With r²SCAN, we obtain for In2Cd2AuRh (P4/mmm, #123) (m/n superlattice, m = 2, n = 2) a theoretical VBM–CBM gap of 0.0 eV.
Calculations on Ag8InSbBi2 (P-4m2, #115) (m/n superlattice, m = 1, n = 1) with PBEsol yield a theoretical VBM–CBM gap of 0.0 eV.
Calculations on Ag4SbBi (F-43m, #216) with HSE06 yield a theoretical VBM–CBM gap of 0.0 eV.
With PBEsol+U, we obtain for rutile (titanium dioxide) a theoretical VBM–CBM gap of 2.1 eV. As measured, it has a band gap of 3.0 eV (rutile, bulk).
Calculations on Pd4Mn4Co2PtFe (P1, #1) (m/n superlattice, m = 2, n = 2) with PBEsol (remark: not the ground state) yield a theoretical VBM–CBM gap of 0.0 eV.
Calculations on ordered Ba0.5Sr0.5AuSi (P-6m2, #187) (m/n superlattice, m = 3, n = 3) with HSE06 yield a theoretical VBM–CBM gap of 0.0 eV.
With HSE06, we obtain for Ni4Ti (R-3m, #166) (remark: doubtful: the cell isn't fully relaxed) a theoretical VBM–CBM gap of 0.0 eV.
With LDA, we obtain for ScAuCd (P4/mmm) a theoretical VBM–CBM gap of 0.0 eV.
With PBEsol, we obtain for Bi2InAuCuAg (Pmm2, #25) (m/n superlattice, m = 1, n = 1) a theoretical VBM–CBM gap of 0.0 eV.
Calculations on Pb3Fe2Mn4Ge3 (Pmma, #51) (m/n superlattice, m = 2, n = 2) with HSE06 yield a theoretical VBM–CBM gap of 0.0 eV.
Calculations on rock-salt strontium oxide with rSCAN yield a theoretical VBM–CBM gap of 3.8 eV. Measurements on it find a band gap of 5.7 eV.
Calculations on Cd2C3 (C2/m, #12) with HSE06 yield a theoretical VBM–CBM gap of 1.0 eV.
Calculations on zinc-blende gallium antimonide (F-43m, #216) with HSE06 yield a theoretical VBM–CBM gap of 0.8 eV. In experiments on it, the band gap is 0.7 eV (zincblende, 300 K).
With WC, we obtain for FeWP2 (P63/mmc) a theoretical VBM–CBM gap of 0.0 eV.
With HSE06+D3(BJ), we obtain for tantalum ditelluride (TaTe2) (P-6m2, #187) a theoretical VBM–CBM gap of 0.0 eV. As measured, TaTe2 (C2/m) has a band gap of 0 eV (metallic, no gap).
With r2SCAN50, we obtain for CdI2-type GeI2 (P-3m1) a theoretical VBM–CBM gap of 4.7 eV. As measured, GeI2 (P-3m1) has a band gap of 2.59 eV (optical measurement).
With r²SCAN, we obtain for Zr4FeCo (I422) a theoretical VBM–CBM gap of 0.0 eV.
With r²SCAN, we obtain for PbSnBa2O6 (P4/mmm, #123) (m/n superlattice, m = 2, n = 2) a theoretical VBM–CBM gap of 0.0 eV.
Calculations on BaAgS2 (Cmcm) with HSE06 yield a theoretical VBM–CBM gap of 0.0 eV.
Calculations on PtPdGe (P63mc, #186) with OFR2 yield a theoretical VBM–CBM gap of 0.0 eV.
With LDA, we obtain for Sc4Os3Ru3Co2 (R-3m) (1 + 1 superlattice) a theoretical VBM–CBM gap of 0.0 eV.
With HSE06, we obtain for an atomically thin sheet of SnAt2 a theoretical VBM–CBM gap of 2.1 eV.
Calculations on CoRuSc4 (I422, #97) with HSE06 yield a theoretical VBM–CBM gap of 0.0 eV.
With HSE06, we obtain for AgCuIn2 (P-6m2) a theoretical VBM–CBM gap of 0.0 eV.
With LDA, we obtain for Cu3Pd (I4/mmm, #139) a theoretical VBM–CBM gap of 0.0 eV. As measured, Cu3Pd (Fm-3m) has a band gap of 0 eV (a metal, no gap).
With optB88-vdW, we obtain for tetragonal chromium monoboride (I41/amd, #141) a theoretical VBM–CBM gap of 0.0 eV. Measurements on CrB (orthorhombic, Bf type, Cmcm) find a band gap of 0 eV (metallic, no gap).
With LDA, we obtain for Ti2ON (P4/mmm, #123) a theoretical VBM–CBM gap of 0.0 eV.
With rVV10, we obtain for FeMnMo2V4 (Pmm2, #25) a theoretical VBM–CBM gap of 0.0 eV.
Calculations on SnCdPb2Se4 (P2/m, #10) with HSE06 yield a theoretical VBM–CBM gap of 0.0 eV.
Calculations on tantalum diselenide (TaSe2) (R-3m, #166) with rev-vdW-DF2 yield a theoretical VBM–CBM gap of 0.0 eV. Measurements on TaSe2 (P63/mmc) find a band gap of 0 eV (a metal, no gap).
Calculations on TlLiBr2Cl2 (P21/m, #11) (m/n superlattice, m = 2, n = 2) with HSEsol yield a theoretical VBM–CBM gap of 2.2 eV.
With HSE06, we obtain for NiAs-type IrSn (P63/mmc) a theoretical VBM–CBM gap of 0.0 eV.